Crystal, Symmetry, System, Method, Remark, Result, experiment
Hf₃Br₂Cl₄, "P3m1, trigonal", -, HSE06+D3, -, calculated lowest direct band-gap energy E_dir 2.135 eV; directionally averaged hole effective mass (harmonic mean) 0.516 m_0, -
WInOBr₄, "C2/m, monoclinic", -, BEEF-vdW, -, mean density of states in a window of roughly ±0.2 eV centred on E_F 0.838 states/eV per atom, -
ordered SnSe₀.₂₅S₀.₇₅, "Pm, monoclinic", -, r²SCAN0, -, calculated E_g 1.36 eV, "SnSe0.25S0.75 (alloy, orthorhombic, Pnma): smallest direct gap 1.2 eV (film, UV-Vis transmission)"
Cs₃Au₂I, "P4/mmm, tetragonal", -, LDA, -, enthalpy of formation -0.80 eV atom⁻¹, -
HfMoSi, "P6̄2m, hexagonal", -, optPBE-vdW, -, volume per atom 16.7 Å³/atom, -
BaAuZn₂Ge, "I4mm, tetragonal", -, LDA, -, calculated E_g 0.00 eV, -
Cu₂SO₄, "P2/c, monoclinic", -, MACE-MPA-0+D3(BJ) (machine-learned potential), -, enthalpy of formation -0.91 eV atom⁻¹, Cu2SO4 (Fddd): formation enthalpy -748 kJ/mol (298.15 K)
ZnTe, "P6₃/mmc, hexagonal", -, MGGAC, -, calculated E_g 0.00 eV, "ZnTe (zinc blende, F-43m): band gap 2.25 eV"
VMoB₃, "Cmcm, orthorhombic", -, r²SCAN, -, mean density of states in a window of roughly ±0.4 eV centred on E_F 0.365 states/eV per atom; total-energy difference E − E(ordered C2/m) 44.00 meV atom⁻¹, -
CO₂, "Pbcn, orthorhombic", at p = 2 GPa, r²SCAN+D3(BJ), -, electron band mass 0.73 m_0, -
CH2ClI, Pna21, at 2 GPa, rVV10, -, directionally averaged hole effective mass (harmonic mean) 2.335 m_0, -
Cs2CaClI3, Immm, -, PET-OMat-S (machine-learned potential), -, G_VRH 5.68 GPa; Hill-averaged Young's modulus 14.74 GPa; Poisson's ratio (Voigt–Reuss–Hill average) 0.297; polycrystalline longitudinal sound velocity 2.349 km/s; S-wave velocity of the polycrystalline material 1.262 km/s; Debye characteristic temperature from elastic data 115.4 K, -
AuAlO₂, "Pna2₁, orthorhombic", -, LAK, doubtful: it includes the strain energy of another functional's geometry, enthalpy of formation -2.00 eV atom⁻¹, -
Sr₂TiBiSe₆, "R3̄, rhombohedral", -, MACE-MPA-0 (machine-learned potential), without LO-TO splitting, highest-frequency Γ mode without LO–TO splitting 199 cm⁻¹, -
Sc5HfN6, C2/m, "-1.5% uniaxial strain along [100], other dimensions held", r²SCAN, -, "mean density of states in a window of roughly ±0.4 eV centred on E_F 0.120 states/eV per atom; E(ε) − E(0) 4.013 meV atom⁻¹; σ (uniaxial, tension positive) -7.167 GPa", -
Zr₃TiSb₂As₂, "P3m1, trigonal", "ordered, space group P3m1, 20% unlike pairs", GGA-PBEsol, -, volume per atom 20.9 Å³/atom, -
CuNCO, Cm, +1.2% uniaxial strain along [010], r²SCAN, -, electron band mass 1.32 m_0, -
W₂Ru₅Ni, "Amm2, orthorhombic", "(001) biaxial strain, ε = +1%", r²SCAN+SOC, -, calculated E_g 0.00 eV, -
Na₂MgZrSeS₃, "C2/m, monoclinic", "ordered, space group C2/m, 44% unlike pairs", BEEF-vdW, doubtful: it includes the strain energy of another functional's geometry, enthalpy of formation -1.46 eV atom⁻¹, -
Li₂CdGeS₃Se, "Cm, monoclinic", -, HSE, -, electron band mass 0.24 m_0, -
MgMo₅Se₈, "F4̄3m, cubic", -, MACE-MPA-0 (machine-learned potential), -, G_VRH 14.86 GPa; Hill-averaged Young's modulus 42.54 GPa; elastic modulus C11 123.9 GPa; elastic modulus C12 92.33 GPa; elastic modulus C44 14.27 GPa; Poisson's ratio (Voigt–Reuss–Hill average) 0.431, -
C₃₂H₁₆O₆, "P2₁/c, monoclinic", -, HSE06+D3(BJ), doubtful: the cell isn't fully relaxed, volume per atom 10.2 Å³/atom, volume 10.56 Å³/atom (diffraction)
NiCdF6, R-3, -, PET-OMat-S (machine-learned potential), -, B_0 28 GPa, -
P₄SO₆, "P2₁/c, monoclinic", -, rVV10, -, directionally averaged hole effective mass (harmonic mean) 1.015 m_0, -
Be4Zn2Se5Te, P3m1, +0.5% biaxial strain in the (0001) plane, GGA-PBEsol, -, volume per atom 19.8 Å³/atom, -
Ga₂AlB₂N₅, "R3m, rhombohedral", at p = 9 GPa, LDA, -, calculated lowest direct band-gap energy E_dir 3.602 eV, -
Rh4Fe, R-3m, at 12 GPa, TASK, "doubtful: the run may have ended in a false, metastable or unconverged electronic or spin state", degree of spin polarisation around E_F -13.68 %; largest local spin magnetic moment μ_spin 3.159 Bohr magnetons, -
Cu₂Te, "C2/m, monoclinic", -, rVV10, -, B_0 40 GPa, -
Au3NbSe3Te, R3m, -, LDA, -, enthalpy of formation -0.25 eV atom⁻¹, -
AuCu₃, "I4/mmm, tetragonal", uniaxial [001] strain of +1.5%, r²SCAN, -, volume per atom 13.1 Å³/atom, unstrained AuCu3 (Pm-3m): volume 13.08 Å³/atom (diffraction)
zinc-blende CdSe, F-43m, +0.8% biaxial strain in the (110) plane, GGA-PBEsol, -, directionally averaged hole effective mass (harmonic mean) 0.137 m_0; E(ε) − E(0) 0.770 meV atom⁻¹; ⟨σ_∥⟩ (tension positive) 0.629 GPa, "unstrained CdSe (wurtzite, P63mc): hole mass 0.63 m_e (density-of-states, valence band v1)"
ZrTiFe₂Ir₂Ga₂, "I222, orthorhombic", -, PET-OMat-S (machine-learned potential), -, G_VRH 80.64 GPa; Hill-averaged Young's modulus 214.6 GPa; maximum zone-centre vibrational frequency of the computational cell 327.6 cm⁻¹; total energy with respect to the P4̄m2 configuration with 100% unlike-atom pairs 48.59 meV atom⁻¹; Poisson's ratio (Voigt–Reuss–Hill average) 0.330; polycrystalline longitudinal sound velocity 5.322 km/s, -